1. 8H-zinc monosulfide (P6_3mc), (10-10)-plane biaxial strain: -3.6%: HSE volume 19.1 Å³ per atom; vs measured: unstrained ZnS (8-layer polytype, P63mc): volume = 19.71 Å³/atom (diffraction)
2. half-Heusler TaFeSb, (111)-plane biaxial strain: +2.4%: GGA-PBEsol energy relative to the unstrained cell 18.03 meV/atom, mean in-plane stress, positive in tension 6.955 GPa
3. SrPtGa3 (I4mm): PET-OMAD-S (machine-learned potential) elastic constant C44 32.77 GPa, Poisson's ratio (Hill average) 0.328, longitudinal speed of sound in a polycrystal 3.696 km/s, transverse speed of sound in a polycrystal 1.872 km/s, elastic Debye temperature 229.9 K
4. CdPb3SeTe3 (R3m): SevenNet-l3i5 (machine-learned potential) elastic constant C44 19.75 GPa, Poisson's ratio (Hill average) 0.327, longitudinal speed of sound in a polycrystal 2.856 km/s, transverse speed of sound in a polycrystal 1.448 km/s, elastic Debye temperature 151.8 K
5. LiTi2C (Cm): HSE density of states within about 0.4 eV of the Fermi level 0.607 states/eV per atom
6. Zr4InGeN2 (P-6m2): PET-OMat-S (machine-learned potential) lowest optical phonon at the zone centre (negative if imaginary) 70.80 cm⁻¹
7. SnZrF6 (R-3): r2SCAN+D3(BJ) (remark: without LO-TO splitting) highest zone-center phonon 608 cm⁻¹
8. Hf2N2S (P-3m1), uniaxial strain ∥ [0001]: +1.5%: GGA-PBEsol volume 14.1 Å³ per atom
9. TiAuAl (Immm): rSCAN volume 16.2 Å³ per atom
10. Sc2Au4ZnGa (P4/mmm): GGA-PBEsol density of states within about 0.2 eV of the Fermi level 0.471 states/eV per atom
11. CsRbPb2Cl6 (Pmn2_1): GGA-PBEsol volume 31.4 Å³ per atom
12. LaCu3 (R-3m): HSE density of states within about 0.2 eV of the Fermi level 0.502 states/eV per atom, mean Fermi velocity 5.116 10⁵ m/s
13. AgBO2 (silver metaborate) (C2/m): MACE-MPA-0 (machine-learned potential) (remark: without LO-TO splitting) highest zone-center phonon 1063 cm⁻¹
14. ScRhH6 (R-3m): DFT-LDA formation energy -0.42 eV per atom
15. AlB4N5 (R3m): r2SCAN-L hole mass (harmonic mean over directions) 0.975 m_e
16. InGa2AlP4 (I-4): r²SCAN density 3.897 g/cm³, mean distance to the nearest neighbour 2.387 Å, lattice constant a 5.575 Å, lattice constant c 11.11 Å, mean distance from the P site to its 4 nearest neighbours 2.413 Å
17. RbAlSi (P-6m2): optB88-vdW electron effective mass 0.28 electron masses
18. Zn3CoN (P4/mmm): r²SCAN density of states within about 0.4 eV of the Fermi level 0.334 states/eV per atom, spin polarisation near the Fermi level -20.86 %, largest spin moment on one atom 0.881 μB
19. LuMoO4Br (P-1), uniaxial [001] strain of +1.6%, laterally clamped: GGA-PBEsol (remark: without LO-TO splitting) highest zone-center phonon 938 cm⁻¹
20. Ga2SiTe (I-42d): PBEsol+D3 formation energy -0.12 eV per atom
21. YScTe (P4/nmm): r²SCAN formation energy -1.03 eV per atom
22. HfZrO4 (hafnium zirconate) (Cmmm), (100)-plane biaxial strain: +1%: GGA-PBEsol volume 12.8 Å³ per atom
23. La2AlTe (Cmcm): HSE lowest optical phonon at the zone centre (negative if imaginary) 43.12 cm⁻¹
24. CoPtAl2 (Pmc2_1): r2SCAN+rVV10 (remark: doubtful: the cell's symmetry or starting geometry may have kept it from a lower structure) formation energy -0.56 eV per atom
25. Cd3Pt4Hg (I4/mmm): PET-OMAD-S (machine-learned potential) elastic constant C44 60.69 GPa, Poisson's ratio (Hill average) 0.364, longitudinal speed of sound in a polycrystal 3.718 km/s, transverse speed of sound in a polycrystal 1.719 km/s, elastic Debye temperature 225.3 K
26. Rb2LaBiTe2S2 (P2/m): r2SCAN+SOC calculated band gap 1.56 eV
27. In2TlAl2Sb5 (Imm2), at 3 GPa: r2SCAN+D3(BJ) calculated smallest direct gap 0.659 eV
28. MgCd2SeSTe (Cm), (001)-plane biaxial strain: +2%: r²SCAN volume 29.2 Å³ per atom
29. LaYMo2N6 (Pm): M06-HF calculated band gap 7.88 eV
30. 1T-palladium ditelluride: SCAN+rVV10 density of states within about 0.2 eV of the Fermi level 0.467 states/eV per atom, mean Fermi velocity 7.129 10⁵ m/s
31. Zn3Se2Te (Imm2), -3% biaxial strain in the (001) plane: GGA-PBEsol lowest optical phonon at the zone centre (negative if imaginary) 53.17 cm⁻¹
32. Zr2MoS6 (C2/m): rVV10 (remark: doubtful: the cells may be in different spin or electronic states, so their differences needn't come from the stated change; without LO-TO splitting) highest zone-center phonon 329 cm⁻¹